Q: What does PBE0@PBE give for Br3 I3 Mg2 Rb2 (P-6m2, No. 187)?
A: The calculated band gap is 5.09 eV.

Task: estimate the r2SCAN result for a Mo2 Nb1(1 0 0) slab (Fmmm, No. 69) (6.3 Å thick film).
Answer: density of states within about 0.2 eV of the Fermi level 1.219 states/eV per atom

Task: estimate the PET-OMAD-S (machine-learned potential) result for AuCuSn2 (P-3m1).
Answer: elastic constant C44 36.56 GPa

Q: What does RPBE give for Cd3 S3 Se1 Zn1 (Amm2, No. 38)?
A: The electron effective mass is 0.12 electron masses.

Q: What does PBE+U give for Be2ZnCdSe3Te (Pmm2)?
A: The electron effective mass is 0.15 electron masses.

Q: What does PBE give for the (11-20) surface of CdZnO2 (R3m) (3.4 Å film)?
A: The electron affinity is 3.97 eV.

Q: What does vdW-DF2 give for a neutral oxygen vacancy in Hg1 O3 Ta1 (Pm-3m, No. 221) (40-atom supercell)?
A: The density of states within about 0.4 eV of the Fermi level is 0.269 states/eV per atom.

Measurements on undoped ZnO (zinc blende, F-43m) find a band gap of 3.27 eV.
Task: estimate the PBEsol result for Al substituting for Zn in ZnO (F-43m) (1 in 16).
Answer: calculated widest gap near the Fermi level 0.680 eV and calculated gap between filled and empty levels 0.000 eV

Task: estimate the MACE-MPA-0 (machine-learned potential) result for Bi2 La1 Pb1 (P4/mmm, No. 123).
Answer: formation energy -0.55 eV per atom

Q: What does PW91 give for Al3 As2 P1 (Imm2, No. 44)?
A: The hole mass (harmonic mean over directions) is 0.269 m_e.

Q: What does PW91 give for Pb3 S2 Se1 (P-3m1, No. 164) (remark: doubtful: the gap is so narrow that the bands may be inverted)?
A: The hole mass (harmonic mean over directions) is 0.104 m_e.

Q: What does r2SCAN give for a nanosheet of Mg1 Sb1 Se3?
A: The electron affinity is 4.93 eV.

Q: What does PBE give for a neutral oxygen vacancy in cadmium monoxide (Fm-3m, No. 225) (Cd-rich limit, 32-atom supercell) (remark: doubtful)?
A: The formation energy is 0.53 eV.

Q: What does PBE give for O9 Pb3 Ti1 Zr2 (Cm, No. 8)?
A: The formation energy is -2.44 eV per atom.

Task: estimate the HSE06@PBE result for an ordered Ge0.25Si0.75O2(0 0 1) slab (Immm, No. 71) (9.1 Å thick film).
Answer: ionization energy 8.83 eV

Q: What does PBE+D3(BJ) give for an iron substitutional on molybdenum in molybdenum(IV) selenide (P63/mmc, No. 194) ((0001)-oriented, in-plane biaxial strain of -3%, 1 of 8 sites doped)?
A: The largest spin moment on one atom is 1.776 μB.

Q: What does PBEsol give for a neutral oxygen vacancy (next to 1 Ga and 1 Sb) in Ga1 O6 Sb1 Sr2 (P4/mbm, No. 127) (40-atom supercell)?
A: The mean outward shift of the defect site's first shell of neighbours is 0.010 Å and the largest shift of a host atom is 0.159 Å.

Q: What does r2SCAN give for Bi1 Br1 O2 Sr1 (Cmcm, No. 63) (remark: doubtful: it includes the strain energy of another functional's geometry)?
A: The formation energy is -2.17 eV per atom.

Q: What does SevenNet-l3i5 (machine-learned potential) give for Co3 Fe6 Ni2 Pd1 (Cmmm, No. 65)?
A: The shear modulus (Hill average) is 67.69 GPa, the Young's modulus (Hill average) is 182.9 GPa and the Poisson's ratio (Hill average) is 0.351.

Q: What does PBE give for a chlorine substitutional on sulfur in ordered ZnS0.5Se0.5 (P-4m2, No. 115) (1/8 substitution)?
A: The lattice constant a is 3.993 Å, the lattice constant c is 5.623 Å, the mean distance from the doped site to its 4 nearest neighbours is 2.647 Å and the change in volume per atom is 2.785 %.

Q: What does PBEsol+D3(BJ) give for a nanosheet of Ga1 Sb1 Se2 Te1 (Cm, No. 8) (2-layer-thick film) (remark: doubtful)?
A: The density of states within about 0.2 eV of the Fermi level is 0.166 states/eV per atom.

Q: What does PBEsol give for Cd5 Hg1 S6 (Cm, No. 8)?
A: The lattice constant a is 21.41 Å, the lattice constant b is 4.125 Å and the lattice constant c is 7.137 Å.

Q: What does PBE give for Si substituting for Sb in Cu3SbSe4 (I-42m) (1 in 4)?
A: The substitution energy is -0.79 eV.

Q: What does PBEsol give for Cd1 Pb1 Te2 (R-3m, No. 166)?
A: The volume is 29.8 Å³ per atom.

Task: estimate the r²SCAN+D4 result for As1 P1 S3 (P21/c, No. 14).
Answer: calculated smallest direct gap 2.276 eV

Q: What does PBE give for a bismuth substitutional on tellurium in Pb3 Se3 Sn1 Te1 (Cm, No. 8) (1/4 substitution)?
A: The calculated gap between filled and empty levels is 0.000 eV.

Task: estimate the r2SCAN result for neutral antisite germanium on the silicon sublattice (site 4 of 7) in ordered Sn0.2Ge0.1Si0.7 (Imm2, No. 44) (30-atom supercell).
Answer: mean outward shift of the defect site's first shell of neighbours 0.038 Å and largest shift of a host atom 0.040 Å

Task: estimate the HSE06@PBE result for an As1 O6 Pb1 Sb1(11-20) slab (P312, No. 149) (10.4 Å thick film).
Answer: calculated smallest direct gap 3.859 eV

Task: estimate the PBE result for an Au1 Pd1 Sn8(1 0 0) slab (C222, No. 21) (13.2 Å thick film).
Answer: surface energy 0.58 J/m²

Q: What does PBEsol give for AuFeTe2 (P-3m1) (remark: doubtful)?
A: The density of states within about 0.2 eV of the Fermi level is 0.865 states/eV per atom and the mean Fermi velocity is 2.822 10⁵ m/s.

In experiments on Fe2GeO4 (Fd-3m), the volume is 10.63 Å³/atom (diffraction).
Task: estimate the SevenNet-l3i5 (machine-learned potential) result for spinel iron(II) orthogermanate.
Answer: volume 11.1 Å³ per atom

Q: What does r2SCAN give for a fluorine substitutional on carbon (site 2 of 6) in C6 Hf2 Nb1 Ta3 (Pm, No. 6) (1/12 substitution)?
A: The lattice constant a is 5.579 Å, the lattice constant b is 3.216 Å, the lattice constant c is 7.826 Å, the mean distance from the doped site to its 6 nearest neighbours is 2.441 Å and the change in volume per atom is 1.335 %.